Calculated properties

H-passivated Si(100)-(2×1), each dimer atom bonded to one H, reaction Si-H* + SiH2I2 → Si-SiH2I* + HI (ligand exchange on a hydrogen-ended surface), 1.18 nm² cell
functional: RPBE//r2SCAN+rVV10
remark: not checked against measurements
adsorption energy before reaction (negative if bound): 0.32 eV
energy of reaction between isolated reactants and isolated products: 0.79 eV
energy of reaction from isolated reactants to adsorbed products, before any product desorbs: 0.85 eV
desorption energy of the gaseous product: -0.07 eV

NF₃ on 2×1-reconstructed Si₀.₅Ge₀.₅(100) with both atoms of each dimer capped by one H, coverage 0.82 per nm², reacted: split into NF2 (on Ge) and F (on Si), 1 F-N bond opened
functional: RPBE-D3//r2SCAN+rVV10
remark: not checked against measurements; one random arrangement of the alloy; other products may be lower
reaction energy for chemisorption from the gas, with reaction at the surface (negative = exothermic): -2.62 eV

hydroxylated monoclinic ZrO₂(1̄11) surface (4.5 bridging OH/nm²), surface O atom (bonded to H and Zr, and to Zr of the adsorbate; 0.2 Å above the adsorbate-free surface's top heavy atom) beside the adsorbed product of the step (O)2Zr(NMe2)2* + H2O → (O)2Zr(NMe2)(OH)* + HNMe2 (earlier: Zr(NMe2)4 binds at O-H and loses NMe2 as HNMe2, then the grafted group loses NMe2 as HNMe2 to another O-H), coverage 0.75 per nm²
functional: r2SCAN ΔSCF on r2SCAN+rVV10 geometries
remark: its lab check passed, but had no case like this; the product may have lower forms
O 1s XPS peak position on a binding-energy scale zeroed at the adsorbate-free surface's vacuum level and calibrated with one measured line: 536.14 eV
O 1s core-level shift with respect to the substrate line: 1.48 eV
initial-state component of the O 1s binding energy shift with respect to the substrate line: 0.45 eV
ΔBE_final(O 1s) vs. substrate peak: 1.03 eV

gas-phase reaction HfCl3(NMe2) → HfHCl3 + MeN=CH2
functional: ωB97M-V//PBE0-D3(BJ)
remark: not checked against measurements; the saddle lies below the separated products
enthalpy of activation at 298 K (one step): 184.8 kJ/mol
one-step free-energy barrier, ΔG‡, at T = 298 K and p = 1 bar: 187 kJ/mol
one-step free-energy barrier, ΔG‡, at T = 500 K and p = 1 bar: 188 kJ/mol
one-step free-energy barrier, ΔG‡, at T = 700 K and p = 1 bar: 188 kJ/mol

the aqueous cleavage of the In-O bond of InF2(H2O)-OIn(OH)2(H2O) (a cluster model of In2O3) by HF with H3O⁺, 3 further explicit waters, etchant at 1 mol/L, its parts already together, a path on which the metal first binds the new group
functional: r2SCAN-D4/SMD//B3LYP-D4
remark: this method missed its lab check; in ωB97M-V/SMD it lies below a neighboring minimum, so is no barrier from that side; includes the metal's uptake of water; the metal may hold too few waters; forms with a further bridge, which can be much lower, were left out
relative free energy of TS2 at 25 °C (In-O cleavage, separated reactants taken as zero): -109.0 kJ/mol

OH-covered Si-terminated TaSi₂(101̄2), 1.53 nm² cell
functional: rev-vdW-DF2
remark: the surface itself rearranges
Φ(θ = 3.9 nm⁻²): 4.11 eV
mean Bader partial charge summed over each adsorbate, at 3.9 adsorbates per square nanometer: -0.80 e
Φ(θ = 5.9 nm⁻²): 4.06 eV
mean Bader partial charge summed over each adsorbate, at 5.9 adsorbates per square nanometer: -0.81 e
Φ(θ = 7.9 nm⁻²): 3.79 eV
mean Bader partial charge summed over each adsorbate, at 7.9 adsorbates per square nanometer: -0.81 e

W(110) with adsorbed WO(OH)Cl₂
functional: rev-vdW-DF2
remark: this method missed its lab check; some starts fell apart, so it may be short-lived
ΔE_form (ref. W(s), HCl(g), H₂O(g), H₂(g)): -4.89 eV

monoclinic HfO₂, Ta-on-Hf substitution (Ta_Hf), charge +1, no free-carrier scattering, averaged over directions
functional: PBEsol (partly with r2SCAN force constants) + T-matrix and Boltzmann transport
remark: the same calculation in r2SCAN missed its lab check on dopants that give free carriers; the defect's scattering is probably a little low; the change in the bonds probably reaches beyond the atoms calculated; the host's anharmonic force constants fit less well than usual
phonon thermal conductivity at 300 K and a defect density of 1 × 10¹⁷ cm⁻³: 13.1 W m-1 K-1
lattice thermal conductivity κL (300 K, 1e18 defects/cm³): 13.1 W m-1 K-1
phonon thermal conductivity at 300 K and a defect density of 1 × 10¹⁹ cm⁻³: 13.1 W m-1 K-1
κ_latt(300 K) at a defect concentration of 1×10²⁰ cm⁻³: 12.9 W m-1 K-1
phonon thermal conductivity at 300 K and a defect density of 1 × 10²¹ cm⁻³: 11.2 W m-1 K-1

gas-phase dissociation Ru(EtCp)(CO)⁻ → Ru(EtCp)⁻ + CO
functional: ωB97M-V//ωB97X-D3(BJ)
remark: not checked against measurements; a ground state's spin is unsure
E_diss at 0 K: 2.90 eV

anatase-structured TiO₂, (101) film at +1% biaxial strain, space group C2/m
functional: HSE06 on r2SCAN+rVV10 geometries
remark: not checked against measurements
calculated band gap Eg: 3.70 eV

gas-phase reaction Zn(acac)2 → Zn(acac) + acac, acac: acetylacetonato
functional: a collision-limit estimate on ωB97M(2)//PBE0-D3(BJ)
remark: not checked against measurements
log10 of an upper bound on the high-pressure rate constant in s⁻¹ at 200 °C: -25.1
log10 of an upper bound on the high-pressure rate constant in s⁻¹ at 300 °C: -17.0
log10 of an upper bound on the high-pressure rate constant in s⁻¹ at 400 °C: -11.3

gas-phase dissociation (SiMe2O)3 → C5H15O3Si3 (SMILES C[Si]1O[Si](C)(C)O[Si](C)(C)O1) + CH3, parent molecule: hexamethylcyclotrisiloxane
functional: PBE0-D3(BJ)//ωB97X-D3(BJ)
remark: not checked against measurements
BDE at 0 K: 3.96 eV

isolated slab with 5 metal-atom layers built from bulk P21/c Hf₀.₅Zr₀.₅O₂ in the (111) orientation, Hf and Zr in alternate planes, at -1.5% biaxial strain, bare
functional: r2SCAN+rVV10
remark: not checked against measurements
in-plane stress along the 7.18 Å cell edge in the bulk crystal at the same strain (tensile positive): -6.36 GPa
σ22 for bulk material strained to match the film (axis 2 in-plane and perpendicular to the 7.18 Å cell edge, tension positive): -4.02 GPa
absolute in-plane shear stress of the equally strained bulk along the 7.18 Å lattice vector: 1.05 GPa
tensile surface stress along the 7.18 Å in-plane lattice vector (compression negative): 4.88 N/m
transverse surface stress (90° to the 7.18 Å cell axis, tensile > 0): 1.53 N/m
surface shear stress magnitude along the 7.18 Å cell vector: 1.71 N/m

Sn substituting for Ti at the (011) twin boundary in C54 TiSi2, 0.88 solute atoms per nm², with a the shortest axis and c the longest
functional: DFT (r2SCAN)
remark: not checked against measurements
segregation energy at the most favourable site relative to the corresponding bulk TiSi₂ site, negative if bound: -0.95 eV

substitutional Ti on the W site with an adjacent H adatom in freestanding single-layer 2H-WSe₂
functional: r2SCAN+rVV10
remark: the same atoms are lower as another defect; such values missed their lab check
charge-state transition level (0/-1) referenced to the VBM: 0.56 eV
charge-state transition level (0/-1) under the CBM: 1.14 eV
ε(0/-1) vs. vacuum: -4.78 eV

In-Ga-Zn oxide (amorphous, 1:2:1 metal atomic ratio), In atom (bonded to 5 O; to 6 O without the defect; 2.47 Å from the defect) at an O vacancy (charge +2; the missing O was bonded to 3 In; nearest metals In at 2.3 Å, In at 2.5 Å, In at 2.7 Å, Ga at 3.3 Å and Ga at 3.9 Å)
functional: DFT (r2SCAN)
remark: not checked against measurements; a learned potential made the glass; without the cell's charged background, about 0.2 eV higher per unit of positive charge; with the core hole its sign may differ
initial-state ΔBE(In 1s) vs. the In mean in the defect-free film: 0.81 eV
In 1s binding energy shift in the initial-state approximation, relative to the same atom without the defect: 0.69 eV

otherwise H-terminated 4H-SiC(0001), reaction BH2* → BH* + H* (decomposition of an adsorbed fragment; the group's H moves to a surface Si atom that is two bonds from its site) at two neighbouring top atoms (Si-BH2 and bare Si), 0.98 nm² cell
functional: ωB97M-V//r2SCAN+rVV10
remark: r2SCAN+rVV10 missed its lab check on barriers
activation energy barrier (Ea): 0.66 eV
reverse activation energy: 0.26 eV

quartz (SiO₂) (space group P3₂21), Se-on-O substitution (Se_O), charge -1, spin 1/2, about C1 symmetry, nucleus: O with 2 Si at 1.60 to 1.62 Å, 4.09 Å from the atom with the most spin
functional: PBEsol on HSE06 geometries
remark: this charge is never the stable one
isotropic hyperfine parameter a for ¹⁷O: -12.1 MHz
anisotropic ¹⁷O hyperfine coupling constant b (A∥ = a + 2b): -0.60 MHz
¹⁷O nuclear quadrupole coupling e²Qq/h: -4.77 MHz
local spin population from Voronoi analysis: 0.007 electrons

the gas-phase dissociative ionization e⁻ + GeMe3(OtBu) → GeMe2(OtBu) + CH3⁺ + 2 e⁻
functional: r2SCAN-D4//ωB97X-D3(BJ)
remark: not checked against measurements
minimum energy thermochemically required for the reaction at 0 K: 13.22 eV

CH₃C(CH)NC(CH₃)(O)O(a) → CH₃C(CH)NC(CH₃)O(a) + O(a) on the Cu(111) facet
functional: rev-vdW-DF2
remark: this method missed its lab check
activation energy (Ea) relative to the adsorbed reactant state: 0.19 eV

clean platinum (111) surface, reaction BuSH → SBu* + H* (by S-H scission; BuSH = butanethiol), 1.07 nm² cell, gas at 10 Pa
functional: transition-state theory on rev-vdW-DF2//r2SCAN+rVV10
remark: this method missed its lab check on sticking probabilities; its electronic state is in doubt
log10 of the site-normalized net reaction rate in s⁻¹ at 150 °C, with competing channels neglected: 4.4
log10 of the site-normalized net reaction rate in s⁻¹ at 250 °C, with competing channels neglected: 4.4
log10 of the site-normalized net reaction rate in s⁻¹ at 350 °C, with competing channels neglected: 4.3
log10 of the site-normalized net reaction rate in s⁻¹ at 450 °C, with competing channels neglected: 4.3

CuAl₂ (space group I4/mcm), diffusion of interstitial Ar, at the highest saddle for diffusion along [001], Ar next to 8 Al, host Al displaced off the lattice sites
functional: DFT (r2SCAN)
remark: rough, from a coarse k-mesh
relaxation volume: 35.3 Å^3

gaseous [BCl2(NEtMe)]2
functional: PBE0-D3(BJ)
B-Cl internuclear separation (center-ligand): 1.826 Å
d_min(B-N), central atom to ligand: 1.609 Å
longest B-N bond length, centre to ligand: 1.613 Å
intrinsic atomic orbital partial charge on the central boron: 0.21 e
Q_Bader of the central B: 2.08 e
r(M···M) between the two central atoms: 2.203 Å

In-Ga-Zn oxide (amorphous, 2:1:1 metal atomic ratio), O atom (neighbours Ga at 1.91 Å (which has 5 O), In at 2.06 Å (5 O), In at 2.09 Å (5 O)), defect-free, quenched sample 1, 1 eV broadening, energy scale calibrated to ZnO's measured peak
functional: LAK with a full core hole on r2SCAN geometries
remark: not checked against measurements; a learned potential made the glass
O K-edge absorption cross section at the 1st of 4 peaks: 0.93 Mb
oxygen K-edge photoabsorption cross section at peak 2 of 4: 0.69 Mb
O K-edge absorption cross section at the 3rd of 4 peaks: 0.60 Mb
maximum cross-section of the 4th of 4 peaks in the O K-edge absorption spectrum: 0.41 Mb

gaseous Te(CF3)2⁻, doublet, anion of: bis(trifluoromethyl)tellurium
functional: ωB97X-D3(BJ)
zero-point vibrational energy (ZPVE): 0.680 eV

indium gallium oxide (amorphous, 1 In per 2 Ga), Ga atom (bonded to 5 O; to 6 O without the defect; 2.47 Å from the defect) at an O vacancy (charge 0; the missing O was bonded to 2 In and 2 Ga; nearest metals Ga at 1.5 Å, In at 1.9 Å, In at 2.3 Å, Ga at 2.5 Å and Ga at 3.4 Å)
functional: HSE06 on r2SCAN geometries
remark: such values missed their lab check; a learned potential made the glass; the sign means little, as η is near 1
quadrupole interaction constant C_Q of the ⁷¹Ga nucleus: -20.2 MHz

clean molybdenum (110) surface, reaction Ru(EtCp)2 → Ru(EtCp)* + EtCp* (Ru(EtCp)2 = bis(ethylcyclopentadienyl)ruthenium) at a full inhibitor layer of ethanol (bound by EtOH → C2H5O* + ½ H2; 5.9 per nm²), less one molecule per cell,, 1.54 nm² cell, gas at 10 Pa
functional: transition-state theory on optB88-vdW//r2SCAN+rVV10
remark: not checked against measurements; a product has no bond to the surface, and might desorb; a spectator ligand has slipped on or left its metal; from a constrained structure, not a true saddle; the product can fall back, so it assumes a further step that takes 1 s; the reference layer relaxed to a lower form; the top may be a constrained point on the way into the layer; with estimated vibrations
log10 of the site-normalized net reaction rate in s⁻¹ at 150 °C, with competing channels neglected: -17.2
log10 of the site-normalized net reaction rate in s⁻¹ at 250 °C, with competing channels neglected: -16.6
log10 of the site-normalized net reaction rate in s⁻¹ at 350 °C, with competing channels neglected: -16.2

IrSi (space group Pnma), (111) face, outer planes as cut: Ir/Ir/Si/Ir at depths of 0.0/0.2/1.1/1.3 Å, axes: 5.6 × 3.3 × 6.3 Å
functional: optB88-vdW//rev-vdW-DF2
remark: not checked against measurements
E_vac − EF: 5.15 eV
measured: IrSi (Pnma): work function 5.08 eV (photoemission in UHV)

reduced-density amorphous InGaZnO₄ (ρ = 5.53 g cm⁻³), O atom (bonded to 1 In, 1 Ga and 2 Zn; 3.38 Å from the defect) at interstitial H (charge -1; as H on metal; nearest metals Zn at 1.6 Å, In at 2.0 Å, Zn at 3.2 Å, Zn at 3.3 Å and In at 3.7 Å)
functional: DFT (r2SCAN)
remark: not checked against measurements; a learned potential made the glass; usually not the lowest form at this charge; without the cell's charged background, about 0.2 eV higher per unit of positive charge; with the core hole its sign may differ
initial-state ΔBE(O 1s) vs. the O mean in the defect-free film: 0.03 eV
O 1s binding energy shift in the initial-state approximation, relative to the same atom without the defect: 0.03 eV

homogeneous gas reaction in which IrF₆ and AlH(CH₃)₂ swap ligands to yield IrHF₅ and Al(CH₃)₂F
functional: CCSD(T)//ωB97X-D3(BJ)
remark: not checked against measurements; strong spin-orbit coupling is left out
ΔH_rxn at 298 K: -219.2 kJ/mol

bare TiN(100) vs. amorphous SiO₂ (4.1 OH nm⁻²), initial uptake of bis(cyclopentadienyl)ruthenium with no inhibitor, precursor at 10 Pa
functional: transition-state theory on rev-vdW-DF2//r2SCAN+rVV10 (no better than guessing on published processes)
remark: this method missed its lab check on sticking probabilities; first steps on ideal surfaces, not a film's selectivity; one patch of a glass that a learned potential made; the limits are for a further step that takes 1 s or no time; the slab has a lower form; this approach missed its lab check on selectivity; uptake on TiN(100) may be too high
lower-bound log₁₀ uptake-rate ratio, TiN(100)/SiO₂, at 150 °C: 5.2
lower-bound log₁₀ uptake-rate ratio, TiN(100)/SiO₂, at 250 °C: 3.4
lower-bound log₁₀ uptake-rate ratio, TiN(100)/SiO₂, at 350 °C: 2.3
upper limit of the base-10 logarithm of the uptake rate on TiN(100) relative to SiO₂ at 150 °C: 10.3
upper limit of the base-10 logarithm of the uptake rate on TiN(100) relative to SiO₂ at 250 °C: 7.5
upper limit of the base-10 logarithm of the uptake rate on TiN(100) relative to SiO₂ at 350 °C: 5.7

a-Si:H with 10 at.% H (H₁₂Si₁₀₈ model), one HCl molecule, at one cell's lowest site, centred 2.38 Å from the nearest atom of the undisturbed glass, closest contact H to Si 2.23 Å, at rest
functional: r2SCAN+rVV10
remark: a learned potential made the glass; for the intact gas, which may also react with the glass
harmonic vibrational frequency of the guest's highest mode with the glass atoms frozen: 2000 1/cm
ω_harm of the guest (2nd highest mode, fixed host): 550 1/cm
3rd highest harmonic frequency from the guest-only partial Hessian: 460 1/cm
4th largest harmonic wavenumber of the guest species with the host immobilized: 160 1/cm
5th largest harmonic wavenumber of the guest species with the host immobilized: 100 1/cm
6th largest harmonic wavenumber of the guest species with the host immobilized: 60 1/cm